Calculated properties

B3LYP gives cesium silver antimony chloride double perovskite (at the r2SCAN+rVV10 geometry) a calculated Eg of 2.52 eV.
G0W0 and the Bethe-Salpeter equation, for the lowest exciton, which may be dark or indirect gives As₂K₃S₈Sm [C2/c] (at the r2SCAN+rVV10 geometry) (remark: estimated for the indirect exciton, with the direct one at 3.01 eV; 4f levels left out) a calculated optical band gap of 2.86 eV. As measured, it has a band gap of 2.2 eV (UV/vis/NIR spectroscopy).
vdW-DF3-opt2 predicts that AlVTe2O8 [P21/c] has a V/N of 12.7 A^3/atom. When it is measured, the volume is 13.05 Å³/atom (298 K, diffraction).
r²SCAN gives BaY₂ZnO₅ (barium yttrium zinc oxide) [Pnma] (remark: of the electrons alone, at long wavelengths) a refractive index of 2.05 and a birefringence of 0.0208.
GGA-PBE predicts that MgIn2S4 [Imma] (remark: in the model cell's axes, which needn't be the real crystal's) has a single-crystal elastic constant C11 of 114 GPa, a single-crystal elastic constant C12 of 32.3 GPa, a single-crystal elastic constant C13 of 56.0 GPa, a single-crystal elastic constant C33 of 85.2 GPa, a single-crystal elastic constant C44 of 37.1 GPa and a single-crystal elastic constant C66 of 14.5 GPa.
PBE+D3 predicts that orthorhombic silver sulfate [Fddd] has a V/N of 13.9 A^3/atom. As measured, it has a volume of 13.40 Å³/atom (diffraction).
r²SCAN predicts that molybdenum sesquisulfide (Mo₂S₃) [P2₁/m] has a spin moment per Mo atom of 0.10 μ_B.
HSE predicts that BaGa₂O₈Si₂ [C2/c] has a calculated min. direct gap of 6.00 eV.
LAK predicts that rock-salt LaSb [Fm-3m] has a length of lattice vector a of 6.669 angstrom. When it is measured, a = 6.48 Å (NaCl type (B1)).
G₀W₀@r²SCAN gives B1 potassium fluoride (r²SCAN-relaxed geometry) a calculated Eg of 10.62 eV. Measurements on KF (Fm-3m) find a band gap of 10.7 eV (rocksalt).
GGA-PBEsol gives rock-salt hafnium nitride a B0 of 286 GPa. When HfN (Fm-3m) is measured, the bulk modulus is 260 GPa.
BLYP gives pyrite-type ruthenium disulfide a ΔEf of -0.45 eV atom⁻¹. When it is measured, the formation enthalpy is -206 kJ/mol, or -0.711 eV per atom.
PBE+D3 gives YAuGe (yttrium gold germanide) [P6₃mc] a length of lattice vector a of 4.432 angstrom and a lattice parameter c of 7.200 angstrom. As measured, YAuGe (P63mc) has a = 4.41, c = 7.309 Å (diffraction).
PBE+D3 gives CeClO₄W [Pc] a spin moment per Ce atom of 0.83 μ_B.
RPBE predicts that GdRh2 [Fd-3m] has a spin moment per Gd atom of 7.00 μ_B.
r²SCAN0 gives cubic strontium fluoride a highest zone-center phonon frequency with LO-TO splitting of 397 cm-1 and a wavenumber of the LO mode at the zone centre of 397 cm-1. Measurements on it find a zone-centre LO phonon of 389 cm⁻¹.
B3LYP predicts that cubic niobium-tin has a V/N of 19.1 A^3/atom. In the lab, it shows a volume of 18.64 Å³/atom (diffraction).
optB88-vdW predicts that orthorhombic gadolinium scandate has a V/N of 12.6 A^3/atom. In experiments on it, the volume is 12.47 Å³/atom (diffraction).
r²SCAN0 predicts that γ-nickel orthosilicate has a spin moment per Ni atom of 1.75 μ_B. When Ni2SiO4 (Pnma) is measured, the ordered moment is 2.08 μB (for Ni, the larger of two sites' moments, at 2 K, by neutron diffraction, on a powder).
BEEF-vdW predicts that europium hexaboride (EuB₆) [Pm3̄m] has a single-crystal elastic constant C33 of 428 GPa, a single-crystal elastic constant C44 of 66.3 GPa and a single-crystal elastic constant C66 of 66.3 GPa. Experimentally, it has a C44 of 60 GPa (single crystal, 200 K, ultrasonic).
RPBE predicts that vacancy-ordered double perovskite cesium tellurium bromide has a V/N of 47.3 A^3/atom. Experiment gives it a volume of 35.85 Å³/atom (diffraction).
PBE0 predicts that magnetoplumbite-type strontium hexaferrite has a net magnetization of 0.62 μ_B/atom. Experiment gives SrFe12O19 (P63/mmc) a saturation moment per atom of 0.644 μB (magnetoplumbite).
r²SCAN0 predicts that β-dimolybdenum nitride has a B0 of 354 GPa. Measurements on Mo2N (phase not stated) find a bulk modulus of 301 GPa.
GGA-PBEsol predicts that Ga₂GeS₆Sn [Fdd2] has a calculated min. direct gap of 1.21 eV.
HSEsol gives Ta₄AlC₃ (tantalum aluminum carbide) [P6₃/mmc] (remark: without LO-TO splitting) a highest phonon wavenumber at q = 0 (without LO–TO splitting) of 746 cm-1. In experiments on it, the highest zone-centre phonon is 685 cm⁻¹ (α, highest Raman-active mode, E1g, Raman spectroscopy).
r²SCAN+D3 gives CeOs₄P₁₂ (cerium osmium phosphide) [Im3̄] a single-crystal elastic constant C33 of 378 GPa, a single-crystal elastic constant C44 of 132 GPa and a single-crystal elastic constant C66 of 132 GPa.
vdW-DF-cx predicts that CsH2PO4 [P21/m] has an effective isotropic shear modulus μ of 11.1 GPa, an E (polycrystalline average) of 28.7 GPa, an isotropic Poisson's ratio of 0.294, a single-crystal elastic constant C11 of 85.7 GPa, a single-crystal elastic constant C12 of 11.1 GPa and a single-crystal elastic constant C13 of 9.3 GPa.
r²SCAN+D4 predicts that phenakite (beryllium silicate) has a single-crystal elastic constant C33 of 409 GPa, a single-crystal elastic constant C44 of 92.2 GPa and a single-crystal elastic constant C66 of 97.1 GPa. In the lab, it shows a C33 of 391 GPa and a C44 of 91.4 GPa (phenacite, single crystal, 298 K).
revPBE+D3 predicts that rock-salt NaCl [Fm-3m] has a calculated min. direct gap of 5.50 eV. In the lab, it shows a band gap of 8.7 eV (single crystal, direct).
r²SCAN predicts that orthoferrite ytterbium ferrite [Pnma] has a length of lattice vector a of 5.562 angstrom, a lattice constant b of 7.538 angstrom and a lattice parameter c of 5.220 angstrom. In the lab, it shows a = 5.557, b = 7.57, c = 5.233 Å (diffraction, on the paper's own axes).
r²SCAN0 predicts that the Lu-Au compound LuAu₂ [I4/mmm] has a length of lattice vector a of 3.640 angstrom and a lattice parameter c of 8.944 angstrom. In the lab, it shows a = 3.623, c = 8.875 Å (MoSi2 type).
vdW-DF3-opt2 gives uraninite (uranium dioxide) an effective isotropic shear modulus μ of 94.6 GPa, an E (polycrystalline average) of 247 GPa, an isotropic Poisson's ratio of 0.307, a single-crystal elastic constant C11 of 387 GPa, a single-crystal elastic constant C12 of 126 GPa and a single-crystal elastic constant C13 of 126 GPa. As measured, it has a shear modulus of 83 GPa (isotropic average of measured elastic constants), a Young's modulus of 183 GPa (ceramic, 297 K, sintered), a Poisson's ratio of 0.302 (fluorite, 298 K, sample density 10.37 g/cm3), a C11 of 396 GPa (cubic, single crystal, 298 K) and a C12 of 121 GPa (fluorite, single crystal).